{"compound": "HfZrRu2", "space_group": "Fm-3m", "method": "DFT (r2SCAN)", "bulk modulus B_0 [GPa]": 201}
{"compound": "Sn3(SO4)2(SeO4)4", "space_group": "P2_1/c", "method": "r²SCAN+rVV10", "shear modulus of elasticity [GPa]": 35, "modulus of elasticity in tension [GPa]": 88}
{"compound": "Cs6K2Au5Br3", "space_group": "P4/mmm", "method": "r²SCAN+rVV10", "volume [Å³/atom]": 35}
{"compound": "Cs2AgScCl6", "space_group": "Fm-3m", "method": "r²SCAN+rVV10", "shear modulus of elasticity [GPa]": 14, "modulus of elasticity in tension [GPa]": 36}
{"compound": "Ca6Fe5Ge5O24", "space_group": "I4_1/a", "method": "r²SCAN+U", "density [g/cm^3]": 4.47, "E_hull (compound itself excluded from the hull) [meV/atom]": 9}
{"compound": "LaGeSbO6", "space_group": "P312", "method": "an estimate of Ce³⁺'s light (r²SCAN+U ΔSCF and a learned potential's force constants, scaled to measurement)", "est. Ce(III) 5d-to-4f transition energy in emission [eV]": 3.53}
{"compound": "Ba6Mg19In4", "space_group": "P1", "method": "DFT (r2SCAN)", "bulk modulus B_0 [GPa]": 29}
{"compound": "BeMoO4", "space_group": "P3121", "method": "DFT (r2SCAN)", "shear modulus of elasticity [GPa]": 21, "modulus of elasticity in tension [GPa]": 43}
{"compound": "naquite (FeSi)", "method": "DFT (r2SCAN)", "volume [Å³/atom]": 11}
{"compound": "Ba4GeO3 (101)", "space_group": "P2_1/m", "method": "RPBE", "adsorption energy of intact NH3 (RPBE) [eV]": -0.43}
{"compound": "NaFe4Ge2", "space_group": "P42/mnm", "method": "DFT (r2SCAN)", "volume [Å³/atom]": 15}
{"compound": "Ti3Ta18Nb3Hg5Cd", "space_group": "Cmm2", "method": "DFT (r2SCAN)", "bulk modulus B_0 [GPa]": 148}